Computed values

Li7 Na1 Se4 in P-43m, No. 215
functional: PBEsol
bulk modulus: 34 GPa

Al3 Cu1 in Pm-3m, No. 221
functional: PBEsol
volume per atom: 14.8 Å3/atom

LiOsO3 (lithium osmate) in R3c, No. 161, on the lattice of LiNbO3
functional: LDA
mean density of states in a window of roughly ±0.2 eV centred on E_F: 0.645 states/eV per atom

wurtzite zinc monoxide, +2.4% biaxial strain in the (0001) plane
functional: Tersoff (force field)
strain energy: 9.360 meV/atom
mean in-plane stress σ_∥ (positive = tensile): 5.282 GPa

Cu1 O2 Rh1 in C2/m, No. 12
functional: HSEsol
calculated energy band gap: 2.26 eV
observed: Cu1 O2 Rh1 (3-layer polytype, R-3m): band gap 1.9 eV (powder, absorption edge in diffuse reflectance)

C1 Mo1 N2 Ti2 in I4/mmm, No. 139
functional: PBEsol
mean density of states in a window of roughly ±0.2 eV centred on E_F: 0.429 states/eV per atom
Hill shear modulus: 190.3 GPa
modulus of elasticity (Hill average): 475.6 GPa
elastic stiffness c11: 584.7 GPa
elastic stiffness c12: 260.8 GPa
elastic stiffness c13: 127.2 GPa

Al1 Ga2 N3 in P3m1, No. 156
functional: AM05
calculated energy band gap: 2.39 eV
observed: Al1 Ga2 N3 (alloy, P63mc): band gap 4.09 eV (film, photoluminescence peak)

O3-NaRhO2, +2% biaxial strain in the (11-20) plane
functional: r²SCAN
calculated min. direct gap: 1.762 eV
observed: unstrained NaRhO2 (R-3m): band gap 1.8 eV (298 K, UV-vis diffuse reflectance)

CsAu (caesium auride) in Pm-3m, No. 221
functional: PBEsol
lattice parameter along the a axis: 4.150 Å
volumetric mass density: 7.665 g/cm3
mean nearest-neighbour distance: 3.594 Å
minimum distance from Cs to its nearest neighbors: 3.594 Å
distance from cesium to the furthest atom in its first coordination sphere: 3.594 Å
observed: a = 4.262 Å (diffraction), density 7.065 g/cm³ (CsCl type)

O8 P2 Sc1 Y1 in I-4m2, No. 119
functional: PBEsol
bulk modulus: 153 GPa

AlSb in F-43m
functional: LDA
Hill shear modulus: 30.39 GPa
modulus of elasticity (Hill average): 77.28 GPa
elastic stiffness c11: 84.41 GPa
elastic stiffness c12: 42.42 GPa
elastic stiffness c44: 38.93 GPa
observed: shear modulus 31.1 GPa (zincblende, isotropic polycrystal average), Young's modulus 79.4 GPa (zincblende, isotropic polycrystal average), C11 87.69 GPa (zinc blende, 300 K), C12 43 GPa, C44 41.55 GPa (sphalerite, 300 K, ultrasonic wave propagation)

B1 barium monotelluride, +1.5% uniaxial strain along [001]
functional: PBEsol
strain energy: 2.026 meV/atom
σ_uniaxial (tensile > 0): 1.038 GPa

YNiSb in F-43m, at 3 GPa
functional: PET-OMat-S (machine-learned potential)
volume per atom: 20.7 Å3/atom
observed: YNiSb (F-43m) at ambient pressure: volume 20.96 Å³/atom (diffraction)

Al3 Cu1 Ni1 in P3m1, No. 156
functional: PBEsol
lowest optical-branch frequency at the BZ center (negative for an imaginary mode): 166.5 cm-1
phonon contribution to the basal-plane electrical resistivity at 300 K: 4.492 μΩ cm
phonon-limited resistivity along the c axis at 300 K: 6.095 μΩ cm
electron-phonon coupling constant λ: 0.146
electron mean free path λ (300 K): 30.51 nm

Al1 As1 N1 P1 in Pmm2, No. 25, on the lattice of GaAlNP
functional: PBEsol
calculated energy band gap: 0.00 eV

Mg1 O2 Zn1 in P-4m2, No. 115, +1.6% biaxial strain in the (100) plane
functional: r²SCAN
volume per atom: 12.0 Å3/atom